First-principles data

We ran PBE0 on tetragonal YSi$_{2}$NbO$_{8}$ (I$\bar{4}$, No. 82) ((001) plane strained biaxially by -3.6%) and found that its calculated band gap is 5.29 eV.

We ran DFT-LDA on Heusler Ru2HfSn (Fm-3m) and found that its electronic density of states near the Fermi level (within about 0.2 eV) is 0.116 states/eV per atom.

We ran GGA-PBE on Li3VO4 (Pmn21) (+0.8% uniaxial strain along [010]) and found that its longest center-to-vertex distance in the V coordination polyhedron is 1.733 Å and its average transverse strain is -0.232 %.

When rhombohedral Fe$_{3}$PtNi$_{3}$ (R3m, No. 160) ((0001) plane strained biaxially by +2.4%) is calculated with r²SCAN, the net magnetization is 1.64 Bohr magnetons per atom.

When rhombohedral TiAl$_{3}$O$_{6}$ (R3, No. 146) is calculated with MACE-MPA-0 (machine-learned potential), the Hill shear modulus is 110.9 GPa, the Hill-averaged Young's modulus is 283.8 GPa, the elastic tensor component C$_{11}$ is 408.2 GPa, the elastic tensor component C$_{12}$ is 168.8 GPa, the elastic tensor component C$_{13}$ is 119.2 GPa and the elastic tensor component C$_{33}$ is 327.1 GPa.

We ran PET-OMAD-S (machine-learned potential) on hexagonal GaSe (P6$_{3}$/mmc, No. 194) ((11$\bar{2}$0) plane strained biaxially by +1%) and found that its E$_{strained}$ − E$_{unstrained}$ is 1.322 meV/atom and its average in-plane normal stress (+ tensile, − compressive) is 1.060 GPa.

When a sheet of As$_{2}$Se$_{3}$ is calculated with GGA-PBEsol, the conduction band minimum below the vacuum level is 3.82 eV.

We ran LDA (VWN) on half-Heusler HfPtGe (remark: doubtful) and found that its electron band mass is 1.02 m0.

We ran GGA-PBEsol on trigonal PdNi$_{2}$ (P$\bar{3}$m1, No. 164) (-1% uniaxial deformation along [0001]) and found that its average transverse strain is 0.271 %.

When cubic RuPb$_{2}$TaO$_{6}$ (Fm$\bar{3}$m, No. 225) is calculated with GGA-PBE, the net magnetization is 0.10 Bohr magnetons per atom.

We ran MACE-MPA-0 (machine-learned potential) on rhombohedral Hf$_{2}$Zr$_{2}$SnO$_{10}$ (R$\bar{3}$m, No. 166) (remark: without LO-TO splitting) and found that its ω$_{max}$(Γ) is 605 cm-1.

We ran HSE06@PBE on CdMg2ZnO4 (Pm) (+3.38% shear strain between [010] and [001]) and found that its calculated minimum direct band gap is 2.956 eV.

Measurements on unstrained Ba2ZrTiO6 (alloy, Pm-3m) find a band gap of 3.3 eV (diffuse reflectance). We ran AM05 on tetragonal Ba$_{2}$ZrTiO$_{6}$ (P4mm, No. 99) (under biaxial strain of +3% in the (001) plane, other dimensions fixed) and found that its calculated band gap is 2.23 eV.

We ran r²SCAN on L12 NiPt$_{3}$ (Pm$\bar{3}$m, No. 221) (remark: not the ground state; doubtful) and found that its net magnetization is 0.44 Bohr magnetons per atom.

When trigonal MoReSn$_{2}$S$_{8}$ (P3m1, No. 156) is calculated with rev-vdW-DF2, the E$_{form}$ is -0.39 eV atom⁻¹.

When a sheet of MnGaAlS$_{4}$ (+4.5% in-plane uniaxial strain perpendicular to the shortest lattice vector) is calculated with MACE-MPA-0 (machine-learned potential), the E$_{strained}$ − E$_{unstrained}$ is 8.160 meV/atom and the uniaxial stress (tension positive) is 3.306 N/m.